(NH4)2SiF6 (P63mc): theory against experiment

Volume: calculated: r2SCAN+rVV10 7.63 Å³/atom | experiment: 8.50 Å³/atom (290 K, diffraction)